When the F<sub>O</sub> defect in rutile SnO<sub>2</sub> (space group P4<sub>2</sub>/mnm) (biaxial ε<sub>∥</sub> = +3% on (001), 25% F) is calculated with PBE, the cell length a is 4.965 Å, the lattice parameter c is 3.401 Å, the mean distance between the dopant and its 3 nearest neighbours is 2.269 Å and the relative change in mean atomic volume is 6.664 %.
We ran PBE on Ge substituting for P in Ta2AsP (space group Imm2) (1 in 9) and found that its cell length a is 3.398 Å, its b is 3.420 Å, its lattice parameter c is 11.59 Å, its mean distance between the dopant and its 6 nearest neighbours is 2.614 Å and its relative change in mean atomic volume is 0.619 %.
When the Sb<sub>Si</sub> defect (site 1 of 2) in Ge<sub>2</sub>SiN<sub>4</sub> (space group Pm) (x_Sb = 16.7%) is calculated with PBE, the cell length a is 8.051 Å, the b is 3.102 Å, the lattice parameter c is 8.025 Å, the mean distance between the dopant and its 4 nearest neighbours is 2.085 Å and the relative change in mean atomic volume is 3.089 %.
We ran PBEsol on Ga<sub>3</sub>AlP<sub>4</sub> (space group P-42m) (biaxially strained by +2.4% in the (001) plane) and found that its cell length a is 5.576 Å and its lattice parameter c is 5.325 Å.
We ran PBE on NbScB<sub>2</sub> (space group Pmn2<sub>1</sub>) and found that its cell length a is 3.163 Å, its b is 6.478 Å and its lattice parameter c is 4.775 Å.
When Al<sub>4</sub>NAs<sub>2</sub>Sb (space group Pmm2) is calculated with r²SCAN, the cell length a is 3.871 Å, the b is 3.895 Å and the lattice parameter c is 10.70 Å.
When AlAgSeTe (space group I2<sub>1</sub>2<sub>1</sub>2<sub>1</sub>) is calculated with PBEsol, the cell length a is 6.042 Å, the b is 6.182 Å and the lattice parameter c is 11.53 Å.
When InSb is calculated with PBEsol, the cell length a is 6.498 Å, the theoretical density is 5.728 g cm⁻³, the mean NN distance is 2.814 Å and the mean In–neighbor distance (4 nearest neighbors) is 2.814 Å. Measurements on InSb (F-43m) find a = 6.48 Å (300 K) and a density of 5.78 g/cm³ (300 K).
We ran PBE on AuGaPAs (space group R3m) and found that its cell length a is 3.881 Å, its lattice parameter c is 20.75 Å, its theoretical density is 6.856 g cm⁻³, its mean NN distance is 2.425 Å and its minimum nearest-neighbour distance is 2.367 Å.
We ran PBE on AlY<sub>2</sub>Si<sub>2</sub> (space group Immm) and found that its cell length a is 4.080 Å, its b is 5.732 Å, its lattice parameter c is 8.737 Å, its theoretical density is 4.242 g cm⁻³, its mean NN distance is 2.693 Å and its minimum nearest-neighbour distance is 2.416 Å. In experiments on it, a = 4.05, b = 5.748, c = 8.663 Å (diffraction, on the paper's own axes).
We ran PBE on the Se<sub>Br</sub> defect (site 2 of 2) in Li<sub>3</sub>Cl<sub>2</sub>Br (space group P3m1) (1 of 8 replaced) and found that its cell length a is 3.999 Å, its lattice parameter c is 19.57 Å, its mean distance between the dopant and its 4 nearest neighbours is 2.572 Å and its relative change in mean atomic volume is -0.045 %.
When Ga2AlPSb2 (space group P3m1) is calculated with PBEsol, the cell length a is 4.180 Å and the lattice parameter c is 10.29 Å.
When the Se<sub>S</sub> defect in vysotskite (PdS) (space group P4<sub>2</sub>/m) (1 of 16 replaced) is calculated with PBEsol, the cell length a is 6.423 Å, the lattice parameter c is 6.598 Å, the mean distance between the dopant and its 4 nearest neighbours is 2.413 Å and the relative change in mean atomic volume is 0.961 %.
We ran PBE on F substituting for O (site 2 of 2) in CaCo4O8 (space group R-3m) (1 in 16) and found that its cell length a is 5.663 Å, its lattice parameter c is 16.35 Å, its mean distance between the dopant and its 3 nearest neighbours is 2.011 Å and its relative change in mean atomic volume is 0.208 %.
We ran r²SCAN on Ti substituting for Zr in Zr2CN (space group R-3m) (1 in 14) and found that its cell length a is 3.272 Å, its lattice parameter c is 16.07 Å, its mean distance between the dopant and its 6 nearest neighbours is 2.271 Å and its relative change in mean atomic volume is -1.370 %.
When Li5NbO5 (space group C2/m) is calculated with PBEsol, the cell length a is 9.646 Å, the b is 4.006 Å and the lattice parameter c is 5.777 Å.
We ran PBEsol on the Mo<sub>Fe</sub> defect in bcc Fe (space group Im-3m) (1 of 32 replaced) (remark: doubtful) and found that its cell length a is 2.801 Å, its mean distance between the dopant and its 8 nearest neighbours is 2.460 Å and its relative change in mean atomic volume is 1.635 %.
When the W<sub>Mo</sub> defect (site 1 of 2) in Mo<sub>3</sub>TaN<sub>4</sub> (space group C2/m) (x_W = 8.33%) is calculated with PBEsol, the cell length a is 12.39 Å, the b is 2.862 Å, the lattice parameter c is 4.915 Å, the mean distance between the dopant and its 6 nearest neighbours is 2.169 Å and the relative change in mean atomic volume is 0.076 %.
When the B<sub>C</sub> defect in CsCNS (space group Pnma) (x_B = 25%) is calculated with PBEsol, the cell length a is 7.963 Å, the b is 6.213 Å, the lattice parameter c is 8.267 Å, the d<sub>avg</sub> (doped site to nearest atom) is 1.316 Å and the relative change in mean atomic volume is -0.243 %.
We ran PBEsol on GaIn<sub>7</sub>Al<sub>4</sub>N<sub>12</sub> (space group P3m1) and found that its cell length a is 6.695 Å and its lattice parameter c is 8.275 Å.
When Mo<sub>2</sub>S<sub>3</sub>Se (space group R3m) is calculated with PBE+D3(BJ), the cell length a is 3.184 Å and the lattice parameter c is 36.42 Å.
We ran PBE+D3(BJ) on the Al<sub>Zn</sub> defect in ZnSnSe<sub>2</sub> (space group R3m) (x_Al = 14.3%) and found that its cell length a is 3.962 Å, its lattice parameter c is 23.57 Å, its mean distance between the dopant and its 3 nearest neighbours is 2.372 Å and its relative change in mean atomic volume is -0.093 %.
We ran PBEsol on a nanosheet of In<sub>2</sub>SeS and found that its cell length a is 3.908 Å and its thickness between the outermost atoms is 5.246 Å.
We ran PBE on the Cd<sub>Li</sub> defect (6-fold site) in NbLi<sub>2</sub>SbO<sub>6</sub> (space group R3) (1 of 8 replaced) and found that its cell length a is 5.265 Å, its lattice parameter c is 13.89 Å, its mean distance between the dopant and its 6 nearest neighbours is 2.347 Å and its relative change in mean atomic volume is 3.657 %.